r2SCAN meta-GGA gives rhombohedral Zn2PdBa (R-3m) (+1.2% biaxial strain in the (0001) plane) a length of lattice vector a of 4.473 angstrom, a lattice parameter c of 16.99 angstrom, a ρ of 6.339 g/cc, a mean nearest-neighbor separation of 2.780 angstrom, a minimum distance from Ba to its nearest neighbors of 3.265 angstrom and a longest Ba–X distance (X = first-shell neighbor) of 3.832 angstrom.
r2SCAN meta-GGA predicts that GaAl2N3 (Imm2) (remark: without LO-TO splitting) has a highest-frequency Γ mode without LO–TO splitting of 734 cm^-1.
DFT (PBEsol) predicts that tetragonal SnCoCa (P4/nmm) has an E_form of -0.35 eV/atom.
DFT (PBEsol) predicts that tetragonal Al2BAs3 (I-4m2) has a Debye temperature Θ_D from the average sound velocity of 426.7 K.
r²SCAN+D3(BJ)-ATM+SOC gives trigonal CdBe5Te6 (P31m) an E_form of -0.43 eV/atom.
r²SCAN-L predicts that tetragonal IrLaCaSr2 (P4/mmm) has a DOS near E_F (about ±0.2 eV) of 0.728 states/eV per atom.
r2SCAN meta-GGA gives tetragonal Ru2ZrHfSb2 (P-4m2) (+2.4% uniaxial strain along [110], other dimensions held) a lowest optical-branch frequency at the BZ center (negative for an imaginary mode) of 81.49 cm^-1.
HSE06 hybrid DFT predicts that hexagonal AgPdN2 (P6_3/mmc) has a calculated energy gap of 0.00 eV.
r²SCAN+D3(BJ) predicts that triclinic H3BOF4 (P-1) has a b lattice parameter of 5.943 angstrom, a lattice parameter c of 6.200 angstrom, a ρ of 2.211 g/cc, a mean nearest-neighbor separation of 1.218 angstrom, a minimum distance from F to its nearest neighbors of 1.373 angstrom and a longest F–X distance (X = first-shell neighbor) of 1.611 angstrom. When H3BOF4 (P-1) is measured, a = 4.758, b = 6.047, c = 6.352 Å (on the paper's own axes).
DFT (PBEsol) gives HfPdAgAl (F-43m) an E_form of -0.51 eV/atom.
DFT (PBEsol) gives Zr2Ni2Sn (Cmmm) an atomic volume of 17.1 Å3/atom. Measurements on Zr2Ni2Sn (P4/mbm) find a volume of 17.05 Å³/atom (diffraction).
PET-OMat-S (machine-learned potential) predicts that orthorhombic CuIr2ScB2 (Cmmm) has an atomic volume of 12.5 Å3/atom.
AM05 predicts that PtSbTe (Pmn21) has an E_form of -0.39 eV/atom.
MACE-MPA-0 (machine-learned potential) gives tetragonal Zn2TiSb (I-4m2) an elastic stiffness c44 of 57.14 GPa, a VRH Poisson's ratio of 0.260, a polycrystalline P-wave velocity of 4.979 km/s, a v_t (polycrystal) of 2.837 km/s and a Debye temperature Θ_D from the average sound velocity of 365.3 K.
r2SCAN meta-GGA predicts that monoclinic MgCa2S3 (Cc) has an atomic volume of 28.0 Å3/atom.
mBJ gives hexagonal MoSi2 (+2.4% biaxial strain in the (10-10) plane, other dimensions held) (remark: doubtful: the gap is so narrow that the bands may be crossed or inverted) a calculated energy gap of 0.13 eV.